DFT results

Task: estimate the DFT-LDA result for Ba substituting for Ca in CaPtSi3 [I4mm] (1 in 5) (remark: doubtful: it includes the strain energy of another functional's geometry).
Answer: substitution energy 0.17 eV

Task: estimate the MACE-MPA-0 (machine-learned potential) result for Bi₇PdPt₃Sb [R3].
Answer: shear modulus (Hill average) 25.79 GPa, Young's modulus (Hill average) 69.90 GPa, highest zone-centre vibration of the computed cell 147.9 cm⁻¹, energy of mixing from Pt3PdBi8 and Pt3PdSb8 in the R-3 structure 0.318 meV/atom, Poisson's ratio (Hill average) 0.355 and longitudinal speed of sound in a polycrystal 3.088 km/s

Q: What does MACE-MPA-0 (machine-learned potential) give for Al₂O₃ [R3m]?
A: The energy of formation is -3.08 eV per atom.
Experiment gives Al2O3 (α, R-3c) a formation enthalpy of -400.4 kcal/mol (298.16 K).

Q: What does GGA-PBE give for O₃TeZn₄ [P4̄3m]?
A: The volume is 15.8 Å³ per atom.

Q: What does GGA-PBE give for a substitutional oxygen impurity at the nitrogen site in CHfNSc [R3m] (14.3% O substitution) (remark: doubtful: the average over energy may be far from the value at the Fermi level itself, and can even change the other way)?
A: The density of states within about 0.4 eV of the Fermi level is 0.101 states/eV per atom.

Q: What does GGA-PBE give for a thin (100)-oriented layer of TaW (ca. 8 Å thick, outermost tantalum exchanged for vanadium)?
A: The mean distance to the nearest neighbour is 2.676 Å, the height between the outermost atoms is 6.001 Å and the distance from a replaced site to the nearest atom of the rest of the film is 2.643 Å.

Task: estimate the GGA-PBE result for C₆Ta₄TiW [C2/m].
Answer: volume 10.9 Å³ per atom

Q: What does GGA-PBE give for the (11-20) surface of Lu2PBi [R-3m] (4.0 Å film)?
A: The electron affinity is 3.67 eV.

Q: What does r2SCAN+rVV10 give for GaSbSn₂Te₅ [P3m1]?
A: The calculated band gap is 0.00 eV.

Task: estimate the PBE+D3(BJ) result for Ga8Se7S [P3m1].
Answer: energy of formation -0.58 eV per atom

Q: What does GGA-PBEsol give for a thin (110)-oriented layer of PdSn₄ (ca. 8 Å thick, outermost tin exchanged for lead)?
A: The mean distance to the nearest neighbour is 2.702 Å, the height between the outermost atoms is 7.551 Å and the distance from a replaced site to the nearest atom of the rest of the film is 2.851 Å.

Q: What does PBE+D3 give for chalcopyrite CuInS2 [I-42d] (remark: doubtful: it includes the strain energy of another functional's geometry)?
A: The energy of formation is -0.58 eV per atom.
When it is measured, the formation enthalpy is -222 kJ/mol, or -0.574 eV per atom (give or take 0.034, from 902 to 1,110 K, by Knudsen-cell mass spectrometry).